Calculated properties

With DFT (r2SCAN), we obtain for P2TeO4F6 (Fdd2) a r2SCAN-calculated ε_inf of 2.16.
Calculations on VBr₃ (P6₃/mcm, no. 193) with r2SCAN+U yield a maximum local moment m_max of 1.81 μB, a μ_0M_s of 0.00 T and an energy by which FM order is favored over the best competing order of -20 meV per magnetic atom.
Calculations on NaCuF3 (Pnma) with DFT (r2SCAN) yield a density of 4.13 g/cm³ and a decomposition energy (negative if stable) of -6 meV/atom.
Calculations on tetragonal scheelite VBiO₄ (I4₁/a, no. 88) with r2SCAN+rVV10 yield a density of 7.13 g/cm³, a decomposition energy (negative if stable) of -76 meV/atom and an energy of cohesion of 5.32 eV/atom. When VBiO4 (pucherite, Pbcn) is measured, the density is 6.63 g/cm³ (calculated from unit cell, X-ray).
Calculations on NaRbS (P4/nmm, no. 129) with DFT (r2SCAN) yield a mean atomic volume of 28.0 Å³ per atom. As measured, NaRbS (P4/nmm) has a volume of 27.78 Å³/atom (diffraction).
With diffusion Monte Carlo on cohesion (with LDA's fixed nodes), we obtain for Y₂OS₂ (P2₁/c, no. 14) a DMC atomization energy per atom of 6.43 eV/atom.
With DFT (r2SCAN), we obtain for half-Heusler IrZrSb a mean atomic volume of 21.1 Å³ per atom.
With r2SCAN+rVV10, we obtain for UO₂F (P2₁/m, no. 11) a K_0 of 138 GPa.
Calculations on SnLi₂S₃ (C2/c, no. 15) with DD-RSH-CAM with spin-orbit coupling yield a calculated DD-RSH-CAM direct–fundamental gap difference E_g,dir − E_g of 0.05 eV.
Calculations on Sn₂In₄AuAg₂ (I4/mmm, no. 139) with DFT (r2SCAN) yield a modulus of rigidity of 10.6 GPa and a modulus of elasticity of 30.1 GPa.
Calculations on glaserite-type V₂YK₃O₈ with DFT (r2SCAN) yield a density of 3.17 g/cm³, a decomposition energy (negative if stable) of 6 meV/atom and an energy of cohesion of 5.57 eV/atom.
With DFT (r2SCAN), we obtain for Li2ZnGe (P63/mmc) a density of 3.90 g/cm³, a decomposition energy (negative if stable) of -53 meV/atom, an energy of cohesion of 2.51 eV/atom and a N(E_F) of 0.08 per eV per atom. Experimentally, Li2ZnGe (low-temperature β, Li2ZnSi type, P-3m1) has a density of 3.77 g/cm³ (X-ray density, X-ray diffraction).
With DFT (r2SCAN), we obtain for Cr₃FeS₆ (P31m, no. 157) a density of 3.65 g/cm³, a decomposition energy (negative if stable) of 48 meV/atom and an energy of cohesion of 4.16 eV/atom.
With r2SCAN+rVV10, we obtain for PdI2Br (Cc) a calculated E_gap of 0.32 eV.
Calculations on FeVO3 (R-3) with r2SCANh yield a maximum local moment m_max of 3.86 μB, a μ_0M_s of 0.70 T and an energy by which FM order is favored over the best competing order of -188 meV per magnetic atom. Experiment gives FeVO3 (phase not stated) a saturation moment per atom of 0.03 μB (4.2 K, at 11 kG, weak net moment, vibrating coil magnetometer).
Calculations on 4H-Ba₀.₅Sr₀.₅MnO₃ (ion: H, by: interstitial) with the learned potential PET-OMat (on structures that it relaxed and DFT didn't) yield a H interstitial migration barrier (MLIP) of 0.60 eV and a 3D migration barrier of interstitial H (machine-learning potential) of 0.60 eV.
Calculations on half-Heusler CoNbSb (F-43m, no. 216) with DFT-PBE yield a density of 8.53 g/cm³, an energy of cohesion of 5.11 eV/atom and a N(E_F) of 1.48 per eV per atom. Experiment gives it a density of 8.844 g/cm³ (half-Heusler, polycrystal, from lattice constant, hot pressed at 900 C, X-ray density).
Calculations on CoRhCl6 (R3) with r2SCAN+U yield a mean atomic volume of 23.0 Å³ per atom.
With DFT (r2SCAN), we obtain for NiMoSi (P-62m, no. 189) a heat of formation of -0.46 eV/atom.
With DFT (r2SCAN), we obtain for MoSiO₅ (P4/n, no. 85) a mean atomic volume of 12.2 Å³ per atom.
With r2SCAN+rVV10, we obtain for ScCuCs₂Cl₆ (Fm-3m, no. 225) a heat of formation of -2.13 eV/atom.
Calculations on Sr2AuAs (P21/m) with DFT (r2SCAN) yield a density of 6.38 g/cm³, a decomposition energy (negative if stable) of 17 meV/atom and an energy of cohesion of 3.60 eV/atom.
With DFT (r2SCAN), we obtain for Be₅Fe (F-43m, no. 216) a density of 3.31 g/cm³, a decomposition energy (negative if stable) of 77 meV/atom and a N(E_F) of 0.33 per eV per atom. When Be5Fe (phase not stated) is measured, the density is 3.289 g/cm³ (X-ray density).
Calculations on TiS₂ (P2₁/c, no. 14) with DFT-PBE yield a heat of formation of -1.16 eV/atom. Measurements on TiS2 (A (low-temperature solid), P-3m1) find a formation enthalpy of -407.1 kJ/mol (298 K).